First-principles data

SevenNet-l3i5 (machine-learned potential) run on trigonal RuMoCN in P3m1 finished: V/N = 10.6 A^3/atom
DFT (PBE) run on rhombohedral Li4Zn2PbSn in R-3m finished: V/N = 17.8 A^3/atom
PET-MAD-S 1.6 (machine-learned potential) run on 4H-GeC, input structure in space group P63mc finished: V/N = 11.9 A^3/atom
r2SCAN meta-GGA run on tetragonal CoNi4Si10 in I4/m, (001) plane strained biaxially by +2% finished: V/N = 13.0 A^3/atom
DFT (PBEsol) run on ReMn2Si in Fm-3m finished: V/N = 11.6 A^3/atom
DFT-LDA run on tetragonal LaVO4 in I41/amd, +1% biaxial strain in the (100) plane finished: V/N = 14.9 A^3/atom [expt.: unstrained LaVO4 (P21/c): volume = 13.91 Å³/atom (diffraction)]
DFT (PBEsol) run on orthorhombic NiSi in Pmmn, P = 12 GPa finished: V/N = 10.7 A^3/atom [expt.: NiSi (Pnma) at ambient pressure: volume = 12.09 Å³/atom (diffraction)]
SevenNet-0+D3(BJ) (machine-learned potential) run on Bi2Te3 in R-3m, at 4.5 GPa finished: V/N = 30.9 A^3/atom [expt.: Bi2Te3 (R-3m) at ambient pressure: volume = 33.87 Å³/atom (diffraction)]
Stillinger-Weber (force field) run on trigonal ordered Cd0.25Zn0.75S0.5Se0.5 in P3m1, P = 8 GPa finished: V/N = 20.5 A^3/atom
PET-OMAD-S (machine-learned potential) run on Nb2Ti3W3N8 in P3m1, +3% biaxial strain in the (0001) plane finished: V/N = 10.4 A^3/atom
DFT (PBE) run on rhombohedral SiC in R-3m finished: V/N = 11.1 A^3/atom [expt.: SiC (24-layer polytype, R3m): volume = 10.37 Å³/atom (diffraction)]
DFT-LDA run on cubic Ba2AgSb in Fm-3m finished: V/N = 33.0 A^3/atom